DFT results

At the GGA-PBEsol level, Pt3NiAl4 [R3] shows a volume of 13.9 Å³/atom.
According to MACE-MPA-0 (machine-learned potential), MoAg [Cmmm] (biaxial ε_∥ = +1.6%, (001) plane) has an energy relative to the unstrained cell of 9.233 meV/atom and a mean in-plane stress, positive in tension of 5.424 GPa.
According to SevenNet-l3i5 (machine-learned potential), AlNbO4 [I-4m2] has an elastic constant C44 of 48.39 GPa, a Poisson's ratio (Hill average) of 0.348, a longitudinal speed of sound in a polycrystal of 7.606 km/s, a transverse speed of sound in a polycrystal of 3.673 km/s and an elastic Debye temperature of 538.2 K.
At the GFN1-xTB (tight binding) level, hcp Ti (biaxial ε_∥ = +1.6%, (0001) plane) shows a volume of 18.6 Å³/atom. As measured, unstrained Ti (P63/mmc) has a volume of 17.64 Å³/atom (diffraction).
At the GGA-PBE level, Sr2BiAsO6 [I4/m] shows a mean electron effective mass of 0.44 m_e.
According to r²SCAN, hcp Mg [P6_3/mmc] (remark: without LO-TO splitting) has a highest zone-center phonon frequency of 265 cm-1. Measurements on it find a highest zone-centre phonon of 7.23 THz (hcp, 290 K, Γ3+ mode, from force-constant fit to measured phonon data).
At the HSE06@PBE level, MgZn3S4 [P3m1] (-3.6% uniaxial strain along [0001]) shows a calculated smallest direct gap of 3.543 eV. When Zn0.75Mg0.25S (alloy, P63mc) is measured, the band gap is 3.95 eV (film, 300 K, optical transmission).
According to GGA-PBEsol, Sn5SiGe6 [P3m1] ((11-20) plane strained biaxially by -3%, remaining dimensions unchanged) has a mean distance to the nearest neighbour of 2.484 Å, a shortest distance from Sn to its first shell of neighbours of 2.565 Å and a longest distance from Sn to its first shell of neighbours of 2.752 Å.
At the HSE06@PBE level, wurtzite SiC (biaxial ε_∥ = -1.5%, (10-10) plane) shows a calculated band gap of 3.15 eV. When unstrained SiC (2H, P63mc) is measured, the band gap is 3.2 eV.
According to GGA-PBEsol, a sheet of TaMoS2Se2 has a lattice constant a of 3.297 Å, a lattice constant b of 5.699 Å, a mean distance to the nearest neighbour of 2.453 Å and a height between the outermost atoms of 3.430 Å.
At the PBE0 level, TlCuO [Cmcm] (keeping the CsCuO lattice) shows a calculated smallest direct gap of 2.539 eV.
At the GGA-PBEsol level, MgMn6Sn6 [P6/mmm] (-1.5% biaxial strain in the (0001) plane) shows a strain normal to the (0001) plane of 0.746 %.
At the r2SCAN+rVV10 level, GaS [R-3m] (biaxial ε_∥ = +1.2%, (0001) plane) shows an energy relative to the unstrained cell of 2.796 meV/atom and a mean in-plane stress, positive in tension of 1.683 GPa.
According to GGA-PBE, CsRbPb2Cl6 [P4/mmm] (remark: doubtful: it includes the strain energy of another functional's geometry) has a formation energy of -1.54 eV/atom.
At the vdW-DF2 level, VAsO5 [P-1] (biaxial ε_∥ = +1%, (001) plane) shows a calculated smallest direct gap of 1.277 eV.
At the PBE+D3 level, demicheleite-(Br) (BiSBr) [Pnma] (-1.5% biaxial strain in the (100) plane) shows a hole mass (harmonic mean over directions) of 1.012 m_e, an energy relative to the unstrained cell of 2.484 meV/atom and a mean in-plane stress, positive in tension of -1.014 GPa.
According to r²SCAN, a 2D sheet of SrHfS6 has a density of states within about 0.2 eV of the Fermi level of 0.275 states/eV per atom.
At the AM05 level, InGaBiI [P6_3mc] (remark: doubtful) shows a density of states within about 0.2 eV of the Fermi level of 0.086 states/eV per atom.
At the GGA-PBEsol level, InGaAsSb [Cm] (biaxial ε_∥ = +2%, (010) plane) shows an energy relative to the unstrained cell of 7.757 meV/atom and a mean in-plane stress, positive in tension of 2.082 GPa.
At the GFN1-xTB (tight binding) level, β-Sn [I4_1/amd] (biaxial ε_∥ = +2%, (001) plane) shows an energy relative to the unstrained cell of 13.67 meV/atom and a mean in-plane stress, positive in tension of 4.778 GPa.
According to MEAM (force field), MnFe2 [P-3m1] (biaxial ε_∥ = -4.5%, (0001) plane) has an energy relative to the unstrained cell of 50.07 meV/atom and a mean in-plane stress, positive in tension of -16.51 GPa.
According to GGA-PBEsol, RuIr [P4/mmm] has a lattice constant a of 2.682 Å, a lattice constant c of 3.805 Å, a density of 17.79 g/cm³, a mean distance to the nearest neighbour of 2.682 Å, a shortest distance from Ir to its first shell of neighbours of 2.682 Å and a longest distance from Ir to its first shell of neighbours of 2.687 Å.
According to DFT-LDA, Ti3NbSi2Ge2 [Pmmm] has a density of states within about 0.2 eV of the Fermi level of 0.609 states/eV per atom.
At the PBE+D4 level, InGa7PAs7 [Cm] shows a calculated band gap of 0.17 eV.